In the lab, unstrained CuAsS (lautite, Pna21) shows a density of 4.9 g/cm³ (measured). With r²SCAN, we obtain for CuAsS in P-3m1 ((10-10) biaxial strain, ε = -1.6%) a unit-cell parameter c of 9.276 angstrom, a density of 4.985 g/cm^3, an average nearest-neighbor distance of 2.247 angstrom, a shortest S–X distance (X in the first shell) of 2.154 angstrom, a largest S–ligand distance in the first coordination shell of 2.255 angstrom and a strain perpendicular to the (10-10) plane of 1.776 %.
Calculations on In2GeTe in I-42d ((001) biaxial strain, ε = +1.6%) with r²SCAN yield a lowest zone-centre optic mode frequency (negative when imaginary) of 42.40 cm^-1.
Calculations on RbAgS in P-6m2 with r²SCAN yield a cell volume per atom of 27.1 Å3/atom.
With PBEsol, we obtain for SnRu2Ba in R-3m a longitudinal wave speed cL in a polycrystal of 3.980 km/s, a shear sound speed (polycrystalline) of 1.921 km/s and a Debye temperature from elastic constants of 217.6 K.
With r²SCAN, we obtain for AuSr2Sb in Amm2 (remark: without LO-TO splitting) a highest Γ-point phonon frequency of 136 cm^-1.
Measurements on unstrained AgGaSe2 (I-42d) find a band gap of 1.79 eV. Calculations on AgGaSe2 in P-4m2 (+2.4% uniaxial strain along [110], other dimensions held) with evGW0@r2SCAN yield a calculated minimum vertical band gap of 0.765 eV.
Calculations on alpha-Ge3N4 with HSE06 yield a calculated VBM–CBM gap of 3.81 eV.
Calculations on TiAgCu2 in Fm-3m with HSE06 yield a calculated VBM–CBM gap of 0.00 eV.
With MS0, we obtain for GaPdLa in C2/m a calculated VBM–CBM gap of 0.00 eV.
Calculations on SnCu2Ag in P4mm with r2SCAN-L yield a density of states N(E) averaged over approximately EF ± 0.2 eV of 0.277 states/eV per atom and a Fermi velocity averaged over the Fermi surface of 9.207 10⁵ m/s.
With HSE06, we obtain for Ga2InY3La3Ge3 in C2 ((001) biaxial strain, ε = +1.5%) a density of states N(E) averaged over approximately EF ± 0.4 eV of 0.581 states/eV per atom, a strain energy of 5.311 meV atom⁻¹ and a direction-averaged in-plane stress σip (positive for tension) of 2.073 GPa.
With PET-OMAD-S+D3(BJ) (machine-learned potential), we obtain for TiSi2C3 in P3m1 (-0.5% biaxial strain in the (10-10) plane) a strain energy of 0.682 meV atom⁻¹ and a direction-averaged in-plane stress σip (positive for tension) of -2.134 GPa.
With SCAN, we obtain for Cd3MgS3Se in P3m1 a cell volume per atom of 25.4 Å3/atom.
In the lab, SnHf3O8 (alloy, Pbcn) shows a static permittivity of 13 (dielectric measurement). With r²SCAN, we obtain for SnHf3O8 in P-43m a static εr of 34.9.
Calculations on SrN3I in P2_1/m with PET-MAD-S 1.6+D3(BJ) (machine-learned potential) yield a G_VRH of 18.48 GPa, a Hill Young's modulus EH of 47.21 GPa, a Poisson's ratio (Voigt–Reuss–Hill average) of 0.277, a longitudinal wave speed cL in a polycrystal of 3.773 km/s, a shear sound speed (polycrystalline) of 2.095 km/s and a Debye temperature from elastic constants of 254.9 K.
Calculations on AuRhNb in I4mm with PBEsol yield a lowest zone-centre optic mode frequency (negative when imaginary) of 121.4 cm^-1.
With PBEsol, we obtain for Zn3CdO4 in R3m an enthalpy of formation of -1.32 eV per atom.
With SCAN, we obtain for AuAlS2 in C2/c (-1.5% biaxial strain in the (001) plane) a calculated VBM–CBM gap of 0.94 eV.
Calculations on MgCa4La in P4/mmm with WC (remark: doubtful) yield a density of states N(E) averaged over approximately EF ± 0.2 eV of 1.478 states/eV per atom.
With PBEsol, we obtain for Cu2Y2Te in P-6m2 (remark: without LO-TO splitting) a highest Γ-point phonon frequency of 244 cm^-1.
With r²SCAN, we obtain for CuAgC2 in C2/m (at the lattice parameters of AgCuO2) a density of states N(E) averaged over approximately EF ± 0.2 eV of 0.195 states/eV per atom, a Fermi velocity averaged over the Fermi surface of 3.695 10⁵ m/s, a directionally averaged bare plasma frequency of 3.108 eV and an orientationally averaged ρλ figure of merit of 27.28 10⁻¹⁶ Ω m².
Calculations on La4Ga4SeS in C2/m with r²SCAN yield a calculated VBM–CBM gap of 0.00 eV.
Calculations on SrGe2Br6 in C2/m with r2SCAN+rVV10 yield a cell volume per atom of 31.7 Å3/atom.
With r²SCAN, we obtain for Pb3Sn3Se2Te4 in C2/m (-1.5% biaxial strain in the (010) plane) (remark: without LO-TO splitting) a highest Γ-point phonon frequency of 124 cm^-1.